Formula, Space group, System, Theory, Result, observed
orthorhombic LaFeO₃, -, -, r2SCAN+U+rVV10, calculated band gap Eg 2.69 eV, -
Na₂PbSn(SO₄)₃, P2₁3, -, r²SCAN, formation energy from the elements -1.67 eV atom⁻¹, -
LuGaO₃(112̄0) surface, P6₃cm, -, r²SCAN, ionisation energy 6.21 eV, -
TaNS, P2₁3, -, r2SCAN+rVV10, ρ 8.87 g/cm3; decomposition energy ΔEd (compound minus competing phases) 72 meV/atom; E_coh 6.60 eV atom⁻¹, -
LuAlO₃, Ia3̄, -, r²SCAN, formation energy from the elements -3.57 eV atom⁻¹, -
Ca2MoTeO8, P2, -, r²SCAN, mean atomic volume 12.9 Å3/atom, -
KTa2S4, Pmmn, -, r²SCAN, ρ 5.57 g/cm3; decomposition energy ΔEd (compound minus competing phases) -22 meV/atom; E_coh 5.51 eV atom⁻¹; DOS(EF) 0.33 per eV per atom, -
Cd4Te3S, I-42m, (103) surface, r²SCAN, surface formation energy 0.43 J/m^2, -
NiPt₂GaSb₂(101̄0) surface, P6₃/mmc, -, r²SCAN, H adsorption energy (r2SCAN) -0.41 eV, -
Cd₃SnP₂Se₂, P4̄m2, -, r²SCAN, formation energy from the elements -0.45 eV atom⁻¹, -
TiV₁₉O₂₀(132) surface, P1̄, "on: cation, u: Ti 4", r2SCAN+U with 4 eV on Ti, "E_ads (H₂O, metal/metalloid ion site) -0.74 eV", -
ScPaHf23Si7O64, P1, -, r²SCAN, formation energy from the elements -3.61 eV atom⁻¹, -
MnGaN2, I-42d, -, r²SCAN, shear modulus μ 59 GPa; modulus of elasticity 158 GPa, -
TiPd₄Zn₃, P2₁, -, r²SCAN, mean atomic volume 14.4 Å3/atom, -
SrSeO3, P21/m, -, G0W0@r2SCAN, calculated QP gap at the G0W0 level 6.36 eV, -
Cd16Zn16OTe31, Cmm2, (100) surface, r²SCAN, surface formation energy 0.26 J/m^2, -
In2SnSe, I-42d, (110) surface, r2SCAN+rVV10, ionisation energy 4.73 eV, -
grossular garnet Ca₃Al₂Si₃O₁₂, -, -, an estimate of Ce³⁺'s light (PBEsol ΔSCF and a learned potential's force constants), predicted Stokes shift ΔS of the Ce³⁺ activator 0.20 eV; estimated FWHM of each of the two Ce³⁺ emission bands at 300 K 191 meV, -
vulcanite CuTe, -, -, r2SCAN+rVV10, mean atomic volume 22.7 Å3/atom, volume 22.45 Å³/atom (diffraction)
ordered Cs₁.₅K₀.₅TeO₃, P321, -, r2SCAN+rVV10, ρ 4.65 g/cm3; decomposition energy ΔEd (compound minus competing phases) 14 meV/atom; E_coh 3.77 eV atom⁻¹, -
Ca₆Bi₂S₉, C2/c, spin polarization neglected, r2SCAN+rVV10, mean atomic volume 24.4 Å3/atom, -
Zn₃As₂S₂, C222, -, r2SCAN+rVV10, magnetic moment 0.00 Bohr magnetons per atom, -
CdBe₂S₃(100) surface, Cmc2₁, -, r²SCAN, surface formation energy 0.52 J/m^2, -
Li2SrS2, P-3m1, -, r2SCAN+rVV10, ρ 2.72 g/cm3; decomposition energy ΔEd (compound minus competing phases) 20 meV/atom; E_coh 4.15 eV atom⁻¹, -